ordered Ga0.25Al0.75N [Pmn2_1, No. 31]; HSE06; hole Fermi surface complexity factor (HSE06): 1.9; HSE06 hole effective mass along the lightest direction: 0.47 m_e; maximum effective mass of holes over all directions with the HSE06 hybrid functional: 3.02 m_e; min[E_VB1(k) − E_VB2(k)] for the top two valence bands near the VBM (HSE06): 0.05 eV; assured hole complexity factor calculated with the HSE06 hybrid functional: 1.9; assured hole density-of-states effective mass (HSE06): 1.63 m_e
Rh4Ca3Ge4 [I-43m, No. 217]; r2SCAN; total magnetic moment per atom: 0.00 Bohr magnetons per atom
sphalerite (ZnS); Boltzmann transport with scattering in proportion to the density of states (r2SCAN's bands fitted to HSE06's, with spin-orbit coupling); p-type Seebeck coefficient S (p = 10²¹ cm⁻³, T = 600 K, τ⁻¹ ∝ DOS): 80 μV/K
chalcopyrite MgSiAs2; HSE06, with r2SCAN's spin-orbit correction; computed photodiode band gap: 1.77 eV
MnZr5Sb2 [I4/mcm, No. 140]; r2SCAN; second-highest principal plasma energy divided by the highest: 0.58; solar absorptance α_s (flat surface): 45 %; visible light transmittance of a film 10 nm thick: 30 %; localized surface plasmon resonance quality factor −ε_1/ε_2 at 633 nm: 0.04; reflectance at 633 nm: 52 %; difference in %R between polarizations (λ = 633 nm): 5 points
Bi5Sn2Ba4 [P2/m, No. 10]; r2SCAN+rVV10; photon-energy span of the hyperbolic band: 0.00 eV; chroma C*: 2; L* colour parameter: 75; red–green coordinate a*: -1; colour coordinate b*: 2; minimum ħω_p over polarizations: 2.33 eV
Al4Fe2O9 [P-3c1, No. 165]; r2SCAN+U; B_0: 242 GPa
Ta6C3N [R3, No. 146], (2-1-13)-oriented surface; r2SCAN+rVV10; surface formation energy: 3.10 J/m^2
Sc3SiN2 [P6_3/mmc, No. 194]; r2SCAN, from the optical spectrum; intraband plasma energy ħω_p: 3.60 eV
Hf3Rb4S14 [C2/c, No. 15]; r2SCAN+rVV10; ΔH_f: -1.29 eV atom⁻¹
SiSe [Pnma, No. 62]; derived from AMSET without the carriers' screening of phonons (r2SCAN's bands fitted to HSE06's, with spin-orbit coupling), and from the phonons' Boltzmann equation (r2SCAN+D4); peak n-type ZT at room temperature with the calculated lattice thermal conductivity: 0.151
Ba3CrO5 [I4/mcm]; the spin-polarised Bethe-Salpeter equation (on G0W0's levels from HSE06); lowest d-d exciton energy (BSE): 0.90 eV
CoNiSi4 [R-3m]; Meep, on r2SCAN; polarization extinction ratio (PER) of the wire grid at 365 nm: 36.2 dB; transmission of the wire grid at 365 nm: 63 %
Hf2NiN2 [I4/mmm, No. 139]; Ziman's formula (on r2SCAN's electron-phonon coupling, with PBEsol's spin-orbit correction); phonon-limited TCR at room temperature (r2SCAN, including any SOC correction): 0.408 % per K
kesterite ZnAg2GeS4; strained cells' levels (r2SCAN, without spin-orbit coupling); deformation potential E_def of the valence band: 2.7 eV
GaSc2P [Cmcm, No. 63]; HSE06; phonon mean free path at which the normalized cumulative κ_L reaches 0.5 (BTE with HSE06, T = 300 K): 24.5 nm; Γ_4ph/Γ_total of heat-carrying phonons (HSE06, 300 K): 9.2 %
Al2S3 [R-3c, No. 167]; HSE06; computed energy band gap: 3.40 eV [measured: Al2S3 (wurtzite): band gap = 4.1 eV (298 K)]
t-ZrO2; PBE0; cell volume per atom: 11.2 Å3/atom [measured: volume = 11.16 Å³/atom (diffraction)]
CdNi2O4 [I41/amd], start: HSE06; spin-polarised G0W0@HSE06; energy of the lowest unoccupied d state relative to the CBM (G0W0 on HSE06): 0.00 eV
Y2Ge [Cmcm, No. 63]; a learned potential, harmonic, on a structure that the potential relaxed and DFT didn't; lowest Γ-point optical phonon frequency from a machine-learned potential (negative if imaginary): 73 cm^-1; highest Γ-point phonon frequency without LO-TO splitting (machine-learning potential): 227 cm^-1; lowest cell-doubling zone-boundary phonon frequency (MLIP, imaginary modes shown as negative): 25 cm^-1; frequency of the most unstable phonon mode with a machine-learned interatomic potential (negative, or 0 if all modes are stable): 0 cm^-1; maximum phonon frequency (machine-learning potential): 232 cm^-1; average phonon frequency from a machine-learning interatomic potential: 133 cm^-1
Zn3Mo3N [Fd-3m, No. 227]; Boltzmann equation in r2SCAN; Wigner coherence term as a fraction of the total lattice thermal conductivity at room temperature (r2SCAN, Boltzmann transport): 4.54 %; r2SCAN Boltzmann-equation mean phonon linewidth relative to frequency at room temperature: 0.44 %
La4O4Se3 [Amm2, No. 38]; HSE06, on the structure from r2SCAN+rVV10; optical dielectric constant ε_∞ calculated with HSE06: 6.68
WC-type ZrSe; r2SCAN; v_F (rms): 3.23 10⁵ m/s; ω_p (E ∥ a): 0.99 eV; ω_p,b: 0.99 eV; intraband plasma frequency for c-axis polarisation: 1.18 eV
Cd2CaO3 [Immm, No. 71]; r2SCAN; ΔH_f: -1.93 eV atom⁻¹